optB88-vdW run on CsHgNO3Cl2 (P63/mmc) finished: calculated band gap = 3.08 eV [observed: band gap = 3.1 eV]
PBEsol run on GaIn4AsSb4 (Imm2) finished: volume = 32.1 Å³/atom
HSE06 run on Pd2AlSn (P21/c) finished: density of states within about 0.4 eV of the Fermi level = 0.228 states/eV per atom
HSE03 run on WB2 (R-3m) finished: volume = 9.5 Å³/atom [observed: WB2 (P6/mmm): volume = 8.03 Å³/atom (diffraction)]
PBEsol run on MgRu3Ta8 (P4/mmm) finished: lowest optical phonon at the zone centre (negative if imaginary) = 44.52 cm⁻¹
r2SCAN run on Co5Zr (F-43m), -1.2% uniaxial strain along [111] finished: volume = 12.6 Å³/atom
r²SCAN+SOC run on Al2Nb (P6_422), on the lattice of WAl2 finished: density of states within about 0.2 eV of the Fermi level = 0.707 states/eV per atom
HSE12s run on MgCl2, 2D slab, +0.5% biaxial strain in its plane finished: lowest optical phonon at the zone centre (negative if imaginary) = 156.5 cm⁻¹
r2SCAN run on ZnHg3STeSe2 (Amm2) (remark: without LO-TO splitting) finished: highest zone-center phonon = 226 cm-1
HSE06 run on Li4Ba2SrCaP4 (C2/m), -0.75% uniaxial strain along [100] finished: volume = 22.7 Å³/atom
HSE06 run on OsS2I12 (C2/m) finished: magnetic moment = 0.13 μB/atom
GW (G0W0 from r²SCAN) run on C5H5BO4 (P21/c), -2.4% biaxial strain in the (001) plane finished: calculated smallest direct gap = 5.270 eV
LDA run on Al7Mo6 (R-3m), -2% uniaxial strain along [0001] finished: density of states within about 0.4 eV of the Fermi level = 0.560 states/eV per atom
r2SCAN run on Sc2Ca2O5 (P4/mmm) (remark: doubtful) finished: hole mass (harmonic mean over directions) = 1.166 m_e
r2SCAN run on α-WO3 (P4/nmm), +4.5% shear strain between [100] and [001] (remark: doubtful) finished: electron effective mass = 0.27 m_e [observed: unstrained WO3 (P21/c): electron mass = 0.9 m_e (298 K, approximate value)]
PBEsol run on AuIrMnV (Pmmm) (remark: doubtful; without LO-TO splitting) finished: highest zone-center phonon = 237 cm-1
HSE06 run on FeLuSi (P4/nmm) finished: volume = 16.6 Å³/atom
r²SCAN+D3(BJ) run on C16H6S6 (C2/c) finished: volume = 12.6 Å³/atom [observed: volume = 12.73 Å³/atom (160 K, diffraction)]
r2SCAN run on Ti2ZrPb3O9 (Pm), +0.8% uniaxial strain along [001] (remark: doubtful) finished: electron effective mass = 1.15 m_e
PBEsol run on Ba3HfTi2O9 (Amm2), -0.75% biaxial strain in the (010) plane finished: calculated smallest direct gap = 2.834 eV
HSE06+D3(BJ) run on α-As2Te3 (C2/m) finished: calculated band gap = 0.76 eV [observed: band gap = 1.0 eV (monoclinic, 0 K)]
r2SCAN run on Fe6CAs2 (P-31m), at 10 GPa finished: magnetic moment = 1.39 μB/atom
PBEsol run on Ba2YAuO6 (P4/mmm), P4/mmm order with 67% unlike pairs (remark: doubtful) finished: density of states within about 0.4 eV of the Fermi level = 0.734 states/eV per atom
AM05 run on Al2Ag2STe3 (P1), P1 order with 42% unlike pairs (remark: doubtful: it includes the strain energy of another functional's geometry) finished: energy relative to the C2 order = 7.701 meV/atom